Calculated properties

At the rVV10 level, C28H16S2 (No. 14) (external pressure of 6 GPa) shows a volume of 8.2 Å³/atom. As measured, C28H16S2 (P21/c) at ambient pressure has a volume of 10.14 Å³/atom (113 K, diffraction).